First-principles data

Q: What does GGA-PBEsol give for ZnCd5Se2Te4 (P3m1)?
A: The volume is 31 Å³ per atom.

Task: estimate the GGA-PBEsol result for ZrNbCGa (P-3m1).
Answer: volume 15 Å³ per atom

Q: What does PBEsol+D3 give for InAl2BN4 (P-42m) (at 7.5 GPa)?
A: The computed smallest direct gap is 2.279 eV.

Q: What does vdW-DF give for Pd4Si (Cmmm) (remark: without LO-TO splitting)?
A: The top optical phonon is 322 cm⁻¹.

Task: estimate the HSEsol result for Cs3Cl2I (P-3m1).
Answer: computed smallest direct gap 4.769 eV

Task: estimate the TPSS result for K3In2Cl5 (I4/mmm).
Answer: hole mass (harmonic mean over directions) 0.506 m_e

Q: What does EAM (force field) give for 4H-silver (P63/mmc) (uniaxial strain ∥ [11-20]: -1.2%)?
A: The volume is 17 Å³ per atom.
In experiments on unstrained Ag (P63/mmc), the volume is 18.04 Å³/atom (diffraction).

Q: What does rVV10 give for C4F12P2 (P-1) (at 1 GPa)?
A: The volume is 12 Å³ per atom.

Q: What does r2SCAN+D3(BJ) give for SnPtS4 (P-3m1)?
A: The volume is 21 Å³ per atom.

Task: estimate the GW (G0W0 from HSE06) result for ordered Hf0.5Zr0.5S2 (P2/m).
Answer: computed band gap 2.0 eV

Q: What does GGA-PBEsol give for ordered Rb0.8K0.2H (R-3m) ((0001)-plane biaxial strain: -3%, cell clamped out of plane)?
A: The energy relative to the unstrained cell is 4.614 meV/atom and the mean in-plane stress, positive in tension is -1.036 GPa.

Task: estimate the HSE result for YZrTe (P4/nmm) (remark: doubtful: it includes the strain energy of another functional's geometry).
Answer: energy of formation -1.0 eV per atom

Task: estimate the GGA-PBEsol result for K2LiAlH6 (Fm-3m) (+1.6% biaxial strain in the (001) plane).
Answer: lowest optical phonon at the zone centre (negative if imaginary) 145.4 cm⁻¹, mean electronic relative permittivity 3.652, long-wavelength refractive index (mean over directions) 1.911 and birefringence (extraordinary less ordinary index) -0.017

Q: What does GGA-PBEsol give for HfTiN2O (I4mm)?
A: The volume is 16 Å³ per atom.

Task: estimate the PET-OMAD-S (machine-learned potential) result for Sc3BSn (Pm-3m).
Answer: shear modulus (Hill average) 68.47 GPa, Young's modulus (Hill average) 161.6 GPa, elastic constant C11 198.2 GPa, elastic constant C12 27.01 GPa, elastic constant C44 58.96 GPa and Poisson's ratio (Hill average) 0.180

Q: What does PET-OMat-S (machine-learned potential) give for CoInSi (P21/m) (+3% (010) biaxial strain)?
A: The volume is 16 Å³ per atom.

Q: What does PET-OMat-S (machine-learned potential) give for ordered Cd0.75Mg0.25S0.75Se0.25 (R3m)?
A: The shear modulus (Hill average) is 17.49 GPa, the Young's modulus (Hill average) is 47.10 GPa, the elastic constant C11 is 79.75 GPa, the elastic constant C12 is 39.57 GPa, the elastic constant C13 is 34.47 GPa and the elastic constant C33 is 84.75 GPa.

Task: estimate the MACE-MPA-0 (machine-learned potential) result for CoPt5 (P4/mmm) (remark: without LO-TO splitting).
Answer: top optical phonon 212 cm⁻¹

Task: estimate the r²SCAN result for ordered Na0.5Li0.5NbS2 (P-3m1) (remark: without LO-TO splitting).
Answer: top optical phonon 427 cm⁻¹

Q: What does r²SCAN give for Nb3Pd (Pm-3n) (on the lattice of V3Pd)?
A: The mean distance to the nearest neighbour is 2.461 Å and the mean distance from the Nb site to its 14 nearest neighbours is 2.778 Å.

Q: What does PET-OMat-S (machine-learned potential) give for La3CoAl3Si2 (P-62m)?
A: The volume is 21 Å³ per atom.

Q: What does r²SCAN give for BaSrAg4S4 (C2/m)?
A: The energy of formation is -1.1 eV per atom.

Task: estimate the GGA-PBEsol result for ordered Na0.5Cs0.5SrCl3 (R3) (remark: without LO-TO splitting).
Answer: top optical phonon 240 cm⁻¹

Q: What does GGA-PBEsol give for TiGe3 (I4/mmm) (remark: doubtful: the cell is unstable against strain in DFT)?
A: The elastic constant C11 is 117.9 GPa, the elastic constant C12 is 139.6 GPa, the elastic constant C13 is 62.41 GPa, the elastic constant C33 is 129.3 GPa and the elastic constant C44 is -20.99 GPa.